Ti2Si3C5 (P3m1) by PET-OMat-S (machine-learned potential) -> elastic constant C44 58.60 GPa, Poisson's ratio (Hill average) 0.286, longitudinal speed of sound in a polycrystal 9.361 km/s, transverse speed of sound in a polycrystal 5.122 km/s, elastic Debye temperature 751.5 K
rock-salt yttrium monosulfide (Fm-3m) by PBE -> elastic constant C44 23.54 GPa, Poisson's ratio (Hill average) 0.296, longitudinal speed of sound in a polycrystal 5.696 km/s, transverse speed of sound in a polycrystal 3.067 km/s, elastic Debye temperature 368.8 K; vs experiment: C44 = 30 GPa, Poisson's ratio = 0.284 (NaCl type, polycrystal), longitudinal speed of sound = 5794 m/s (NaCl type, polycrystal), transverse speed of sound = 3.181 km/s (single crystal, isotropic average of ultrasonic single-crystal elastic constants), Debye temperature = 358 K (single crystal, calorimetric, low-temperature specific heat)
AlCu (P4/mmm) by SevenNet-l3i5 (machine-learned potential) (remark: doubtful: it relaxed to a cell whose proportions differ from the given one's by over 8%) -> elastic constant C44 25.03 GPa, Poisson's ratio (Hill average) 0.401, longitudinal speed of sound in a polycrystal 5.106 km/s, transverse speed of sound in a polycrystal 2.079 km/s, elastic Debye temperature 294.8 K
Cd2AsI (R3m), on the lattice of Cd2AsBr by PBE+D3(BJ) (remark: doubtful) -> elastic constant C44 3.29 GPa, Poisson's ratio (Hill average) 0.384
HfVC (P3m1) by MACE-MPA-0 (machine-learned potential) -> elastic constant C44 41.65 GPa, Poisson's ratio (Hill average) 0.314, longitudinal speed of sound in a polycrystal 4.864 km/s, transverse speed of sound in a polycrystal 2.531 km/s, elastic Debye temperature 354.3 K
Bi2FeScO6 (R3) by MACE-MPA-0 (machine-learned potential) -> elastic constant C44 36.42 GPa, Poisson's ratio (Hill average) 0.324, longitudinal speed of sound in a polycrystal 4.676 km/s, transverse speed of sound in a polycrystal 2.388 km/s, elastic Debye temperature 333.1 K
platinum (Fm-3m) by PBE -> elastic constant C44 71.70 GPa, Poisson's ratio (Hill average) 0.401, longitudinal speed of sound in a polycrystal 3.876 km/s, transverse speed of sound in a polycrystal 1.575 km/s, elastic Debye temperature 212.3 K; vs experiment: C44 = 76 GPa (fcc), Poisson's ratio = 0.397, longitudinal speed of sound = 3.96 km/s (298 K), transverse speed of sound = 1730 m/s (293 K), Debye temperature = 240 K (low-temperature value)
MnFe2PdNi8 (P4mm) by PET-OMat-S (machine-learned potential) -> elastic constant C44 127.5 GPa, Poisson's ratio (Hill average) 0.242, longitudinal speed of sound in a polycrystal 5.418 km/s, transverse speed of sound in a polycrystal 3.161 km/s, elastic Debye temperature 462.4 K